First-principles data

r2SCAN meta-GGA run on La3AgIn2Te8 (space group I-42d) finished: formation energy from the elements = -1.1 eV atom⁻¹
HSE06+D3 run on GaSeBr (space group Pnnm) finished: formation energy from the elements = -0.8 eV atom⁻¹
r2SCAN meta-GGA run on TlInF6 (space group P21/m) finished: formation energy from the elements = -2.4 eV atom⁻¹
r2SCAN meta-GGA run on CaRe2O8 (space group P-3) finished: formation energy from the elements = -2.2 eV atom⁻¹
HSE06 hybrid DFT run on K7Pd6Se12I (space group R3m) finished: formation energy from the elements = -0.8 eV atom⁻¹
r2SCAN+rVV10 run on Cd2AsI (space group I-42d) finished: formation energy from the elements = -0.3 eV atom⁻¹
r2SCAN meta-GGA run on Rh2Ir (space group Immm) finished: formation energy from the elements = 0.0 eV atom⁻¹
r2SCAN meta-GGA run on B2 RuAl (space group Pm-3m) finished: formation energy from the elements = -0.7 eV atom⁻¹; vs experiment: formation enthalpy -109 kJ/mol (calorimetry)
r2SCAN meta-GGA run on Mg2NbO2F3 (space group P2/m) finished: formation energy from the elements = -3.4 eV atom⁻¹
r2SCAN+rVV10 run on MoTe3O9 (space group P21) finished: formation energy from the elements = -1.4 eV atom⁻¹
r2SCAN meta-GGA run on BaCu2Ga2 (space group I4/mmm) finished: formation energy from the elements = -0.3 eV atom⁻¹
HSE06 hybrid DFT run on Bi2Si2O7 (space group Fd-3m) finished: formation energy from the elements = -1.8 eV atom⁻¹